Computed values

- W2MoReSe8 (Pm): r2SCAN+rVV10 cell volume per atom 21.3 Å³ per atom
- tetragonal WMoO6 (P4/mmm), at 6 GPa: r2SCAN calculated direct band gap 0.613 eV
- TiCoNi2Al2 (Amm2): PET-OMat-S (machine-learned potential) E_form -0.47 eV/atom
- tetragonal BaCaTi2O6 (P4/mmm): SevenNet-l3i5 (machine-learned potential) E_form -3.08 eV/atom
- NaLi3S2 (Fd-3m): HSE06@PBE calculated electronic band gap 4.40 eV
- trigonal CaCd2ZnO4 (P3m1): PET-OMat-S (machine-learned potential) cell volume per atom 16.1 Å³ per atom
- orthorhombic Pb2BiTaO6 (Amm2): PBEsol (remark: doubtful: it includes the strain energy of another functional's geometry) E_form -1.67 eV/atom
- rhombohedral Ba2BiSbO6 (R-3): vdW-DF-C09 calculated direct band gap 2.277 eV
- tetragonal HfZrGeSiO8 (I-4), under uniaxial strain of -0.8% in the [001] direction: PET-MAD-S 1.6 (machine-learned potential) E_strain 0.526 meV atom⁻¹, axial stress under uniaxial loading (tensile positive) -2.170 GPa
- tetragonal RuFe2Pt (P4/mmm): PBEsol lattice parameter a 3.828 angstrom, c-axis length 3.505 angstrom, volumetric mass density 13.18 g/cm^3, average nearest-neighbour interatomic distance 2.595 angstrom, shortest Fe nearest-neighbour distance 2.595 angstrom, maximum first-shell Fe–neighbour separation r_max 2.707 angstrom
- hexagonal SrMnO3 (P6_3/mmc), lattice fixed to that of BaMnO3: PBE largest local magnetic moment (spin contribution) 2.477 μB; vs lab value: unstrained SrMnO3 (Pm-3m): ordered moment 2.6 μB (for Mn, 77 K, neutron diffraction)
- orthorhombic CoSi (Pnma): PBE DOS near E_F (about ±0.4 eV) 0.501 states/eV per atom, spin polarisation near the Fermi level -12.78 %, largest local magnetic moment (spin contribution) 0.292 μB
- 9R-BaMnO3: r2SCAN (remark: not the ground state; doubtful: it includes the strain energy of another functional's geometry) E − E(P63mc) -11.93 meV atom⁻¹
- hexagonal GdYTe2 (P-6m2), (11-20) biaxial strain, ε_∥ = +2.4%, ε_⊥ = 0: PBEsol (remark: doubtful) DOS near E_F (about ±0.2 eV) 1.254 states/eV per atom, spin polarisation near the Fermi level -44.32 %
- cubic PbZrO3: WC conduction-band effective mass 0.26 m0
- tetragonal Ag2InN2I (I-4m2), (001) biaxial strain, ε_∥ = +1.5%, ε_⊥ = 0: PBEsol average nearest-neighbour interatomic distance 2.367 angstrom, shortest I nearest-neighbour distance 3.055 angstrom, maximum first-shell I–neighbour separation r_max 3.055 angstrom